DFT results

| Formula | Space group | Case | Theory | Remark | Result | measured |
|---|---|---|---|---|---|---|
| Ga4Al2PAs5 | P3m1 | - | MACE-MPA-0 (machine-learned potential) | - | modulus of rigidity (Hill average) 35.43 GPa; Young's modulus (Voigt–Reuss–Hill average) 92.07 GPa; elastic tensor component C11 125.2 GPa; elastic tensor component C12 57.77 GPa; elastic tensor component C13 41.20 GPa; elastic tensor component C33 158.0 GPa | - |
| rhombohedral Bi₂Se₃ | - | - | optB88-vdW | - | volume 29.5 Å³/atom | volume = 28.38 Å³/atom (diffraction) |
| trigonal K₄SbTaO₆ | P3 | uniaxially strained by -1.5% along [0001] | DFT-PBE | - | calculated Eg 3.13 eV | - |
| hexagonal Hf₆BSn₂ | P-62m | - | LAK | - | mean density of states in a window of roughly ±0.2 eV centred on EF 0.406 states/eV per atom | - |
| 3R-MoSSe | R3m | - | GW (G0W0@PBE) | - | calculated lowest direct bandgap 2.069 eV | - |
| w-BN | P63mc | - | DFT-PBEsol | - | elastic tensor component C33 1048 GPa; elastic tensor component C44 333.1 GPa; Poisson's ratio (Hill) 0.122; empirically predicted hardness HV 58.78 GPa; longitudinal wave speed cL in a polycrystal 16.07 km s⁻¹; vt (polycrystal) 10.54 km s⁻¹ | Knoop hardness = 34 GPa (wurtzite (w-BN)), longitudinal speed of sound = 16000 m/s (wurtzite, orientational average, inelastic X-ray scattering), transverse speed of sound = 11450 m/s, or 11.45 km/s (wurtzite, orientational average, inelastic X-ray scattering); BN (cubic, F-43m): Poisson's ratio = 0.12 |
| orthorhombic Ga₂In₂SeTe₃ | Fmm2 | +3% (100) biaxial strain | DFT-PBE | - | me* 0.18 m0 | - |
| hexagonal niobium molybdenum nitride NbMo₃N₄ | P-6m2 | +0.5% (0001) biaxial strain | DFT-r2SCAN | doubtful: the average over energy may be far from the value at the Fermi level itself, and can even change the other way | mean density of states in a window of roughly ±0.4 eV centred on EF 0.444 states/eV per atom | - |